DFT results

GFN1-xTB (tight binding) run on AlB7N8 (space group #38) (remark: doubtful: it relaxed to a cell whose proportions differ from the given one's by over 8%) finished: volume = 11 Å³ per atom
DFT (PBEsol) run on NaCl-type SnSb finished: volume = 28 Å³ per atom [expt.: volume = 28.79 Å³/atom (diffraction)]